Computed values

SevenNet-0+D3(BJ) (machine-learned potential) run on 2H-SnS₂, +2.4% equibiaxial strain in (0001) finished: mean atomic volume = 23.2 Å³ per atom
PET-OMAD-S (machine-learned potential) run on rhombohedral Au₂In₃Bi (R3m) finished: lowest Γ-point phonon frequency excluding acoustic modes (imaginary reported as negative) = 29.72 1/cm
DFT-PBE run on VAsBr, 2D sheet, under an in-plane biaxial strain of +3% finished: mean density of states in a window of roughly ±0.2 eV centred on E_F = 0.742 states/eV per atom, spin polarization near the Fermi level = -38.19 %, ΔE vs. the undeformed cell = 16.25 meV per atom, mean in-plane 2D stress (positive = tensile) = 2.209 N/m
Tersoff (force field) run on hexagonal SiO₂ (P6₂22), +2.4% equibiaxial strain in (0001) finished: mean atomic volume = 14.5 Å³ per atom; vs experiment: unstrained SiO2 (P6222): volume = 13.23 Å³/atom (diffraction)
DFT (LDA) run on monoclinic LiO₈ (C2/m), +2% equibiaxial strain in (001) finished: mean density of states in a window of roughly ±0.2 eV centred on E_F = 0.395 states/eV per atom
HSE06@PBE run on GeS, 2D sheet, under an in-plane biaxial strain of +2% finished: computed bandgap = 2.59 eV
LAK run on hexagonal YGa₂ (P6/mmm), +1.5% strain applied along the [0001] axis finished: mean atomic volume = 21.7 Å³ per atom; vs experiment: unstrained YGa2 (P6/mmm): volume = 21.05 Å³/atom (diffraction)
LAK run on tetragonal MoMnAl (I4mm) finished: mean density of states in a window of roughly ±0.2 eV centred on E_F = 0.475 states/eV per atom, avg. Fermi velocity v_F = 3.469 10⁵ m/s